First-principles data

| Compound | Symmetry | Case | measured | Method | Remark | Mean atomic volume [Å3/atom] |
|---|---|---|---|---|---|---|
| In₂Al₅P₃Bi₄ | No. 160 | - | - | r2SCAN+D3(BJ) | - | 28.0 |
| Ti2Ge2O7 | C2/m | - | - | r2SCAN meta-GGA | doubtful: it relaxed to a cell whose proportions differ from the given one's by over 8% | 11.9 |
| BaAlSb₂O₈ | No. 164 | - | - | HSE06 hybrid DFT | - | 16.5 |
| Ti₄HfC₄ | No. 87 | - | - | MACE-MPA-0 (machine-learned potential) | - | 11.8 |
| RuSi2Al6 | P-62m | - | - | r2SCAN+SOC | - | 15.8 |
| MoN | P63/mmc | +1% uniaxial strain along [0001] | unstrained MoN (P63mc): volume 10.01 Å³/atom (diffraction) | rev-vdW-DF2 | - | 10.0 |
| In2PBi | I-42d | - | - | vdW-DF2 | - | 35.6 |
| LaYInZn | No. 216 | - | - | AM05 | - | 25.9 |
| Eu₂NiPdZn₂Al₄ | No. 38 | - | - | HSE06 hybrid DFT | - | 19.7 |
| Mn₂B₂Si | No. 65 | -1.6% (001) biaxial strain | - | DFT (PBEsol) | - | 8.2 |
| Li₂TaNb₅O₁₆ | No. 1 | - | - | r2SCAN meta-GGA | - | 11.5 |
| SrScAg₅ | No. 119 | - | - | r2SCAN meta-GGA | - | 21.2 |
| Pt₃Au₂ | No. 164 | +3% (11-20) biaxial strain | - | r2SCAN meta-GGA | - | 16.7 |
| ZnGa2Te2Se2 | C2 | - | - | HSE06 hybrid DFT | - | 27.8 |
| orthorhombic MgSiN₂ | No. 33 | +1.5% (100) biaxial strain | - | DFT (PBEsol) | - | 10.9 |
| Hg₂Zn₄S₅Se | No. 160 | - | - | Stillinger-Weber (force field) | - | 22.0 |
| La₂NiZnB | No. 123 | - | - | r2SCAN meta-GGA | - | 22.4 |
| HfZrCN | No. 51 | - | - | PET-MAD-S 1.6 (machine-learned potential) | - | 12.2 |
| Ag₂CuSn | No. 123 | - | - | DFT-LDA | - | 16.2 |
| BaLaAl₂O₆ | No. 225 | - | - | SevenNet-l3i5 (machine-learned potential) | - | 11.7 |
| Mg3BN3 | P4/mmm | - | Mg3BN3 (P63/mmc): volume 12.46 Å³/atom (diffraction) | WC | - | 10.7 |
| ZrZnGa2 | P4/mmm | at 1.5 GPa | - | SevenNet-0 (machine-learned potential) | - | 16.8 |
| SrRuNiSi₂ | No. 119 | - | - | PET-OMat-S (machine-learned potential) | - | 17.5 |
| Sc₂Ti₄C₃ | No. 12 | - | - | r2SCAN meta-GGA | - | 14.5 |